DFT results

PBE predicts that RuCoNiSi6 in P3m1 (-2.25% uniaxial strain along [0001], other dimensions held) (remark: doubtful) has a strain energy Es of 5.847 meV/atom.

BLYP gives NbRe in Cmmm a density of states N(E) averaged over approximately EF ± 0.2 eV of 0.636 states/eV per atom and a mean Fermi speed of 6.732 10⁵ m/s.

revPBE gives PdNiSi in P6_3/mmc (remark: without LO-TO splitting) a top zone-centre optical mode of 353 1/cm.

rev-vdW-DF2 predicts that In2Al2N3P in Pmm2 has a density of states N(E) averaged over approximately EF ± 0.2 eV of 0.084 states/eV per atom.

SevenNet-0 (machine-learned potential) predicts that SrSnTi2O6 in Fm-3m has a longitudinal sound velocity vl (polycrystalline) of 7.293 km s⁻¹, a polycrystalline shear wave velocity of 4.064 km s⁻¹ and a Debye characteristic temperature from elastic data of 583.8 K.

PET-OMat-S+D3(BJ) (machine-learned potential) gives Bi2Te3 in R-3m an enthalpy of formation of -0.22 eV/atom. Measurements on Bi2Te3 (R-3m) find a formation enthalpy of -79 kJ/mol (trigonal).

PET-MAD-S 1.6 (machine-learned potential) gives ZrTi3O8 in P-4m2 a V/N of 12.1 Å3/atom.

SevenNet-l3i5 (machine-learned potential) predicts that SnO in Cmce (remark: doubtful: it includes the strain energy of another functional's geometry) has an enthalpy of formation of -1.16 eV/atom. Experimentally, SnO (P4/nmm) has a formation enthalpy of -67.7 kcal/mol, or -1.47 eV/atom (291 K).

HSE06@PBE gives tetragonal BiOCl in P4/nmm (+1% uniaxial strain along [001]) a computed bandgap of 3.62 eV. Experiment gives unstrained BiOCl (P4/nmm) a band gap of 3.4 eV (optical gap).

PBE+U predicts that LiNiMo2O8 in C2/c has a unit-cell parameter a of 9.308 angstrom, a unit cell dimension b of 11.69 angstrom, a lattice parameter c of 4.937 angstrom and an interaxial angle β in the conventional cell of 90.60 degrees.

PBEsol gives KSrHfBiO6 in F-43m (+2.25% biaxial strain in (001), no Poisson relaxation) a conduction-band effective mass of 0.28 m_e.

PBEsol gives HfNbP2 in P-6m2 (+1.5% uniaxial strain along [1-100], other dimensions held) a computed bandgap of 0.00 eV.